compound, symmetry, functional, calculated band-gap energy [eV], experiment
Tl3(CO3)Cl, P63/mmc, hybrid DFT (HSE06), 2.5, -
KWSbO6, P4/nmm, hybrid DFT (HSE06), 4.0, -
As2O5, C2/c, hybrid DFT (HSE06), 4.0, -
KPd2S3, R-3m, hybrid DFT (HSE06), 1.9, -
Pb2ZrSnO6, R3m, r2SCANh, 4.2, -
LiTaNi2Sb2, I-42d, DD-r2SCANH with spin-orbit coupling, 0.7, -
Sr2CuTaO6, I4/m, hybrid DFT (HSE06), 2.5, -
MgNiRhIn, F-43m, DFT (r2SCAN), 0.0, -
CoTiAs2O6, I-42d, hybrid DFT (HSE06), 3.8, -
K2AgVSe4, Fddd, hybrid DFT (HSE06), 2.0, -
CaSnN2, I41/amd, hybrid DFT (HSE06), 2.2, CaSnN2 (R-3m): band gap = 2.3 eV (UV-vis diffuse reflectance)
NaNO3, Cmcm, hybrid DFT (HSE06), 5.1, -
RbSbAsF7, P1, r2SCAN+D3, 5.0, -
CsLu5Se8, C2/m, hybrid DFT (HSE06), 2.4, -
K3SI, Pm-3m, hybrid DFT (HSE06), 2.7, -
K2Ba2W3O12, C2, hybrid DFT (HSE06), 5.9, -
AlWO4, C2/m, r2SCANh, 1.6, -
Ni2In-type SrH2, -, HSEsol, 2.0, -
Pb2(BF4)F3, Cc, DFT-PBE, 5.0, -
In2TiBr6, Fm-3m, hybrid DFT (HSE06), 2.1, -
PbHfO3, R3c, DD-RSH-CAM with spin-orbit coupling, 4.2, "PbHfO3 (perovskite, Pbam): band gap = 3.4 eV (optical measurement)"
K2PtI4Cl2, I4/mmm, hybrid DFT (HSE06), 1.2, -
BaHfBr6, P63/m, hybrid DFT (HSE06), 4.3, -
zincblende HgTe, -, hybrid DFT (HSE06), 0.0, "band gap = 0 eV (a semimetal, at an unstated temperature)"
NaScF4, P2/c, DFT (r2SCAN), 7.6, -
Cd(NH2)I, Pmm2, hybrid DFT (HSE06), 2.6, -
NaSrCl3, R-3, hybrid DFT (HSE06), 6.7, -
ZnGaAlTe4, I-4, DD-r2SCANH with spin-orbit coupling, 1.7, -
Gd3Ni2, R-3, DFT (r2SCAN), 0.0, -
SnS2, I-42d, DFT (r2SCAN), 2.3, "SnS2 (2H polytype, hexagonal layered, P-3m1): band gap = 2.48 eV (single crystal, 0 K, FTIR optical absorption)"
AgPaSe3, R3c, r2SCAN+rVV10, 0.8, -
Cs2PdS2, Immm, hybrid DFT (HSE06), 2.2, -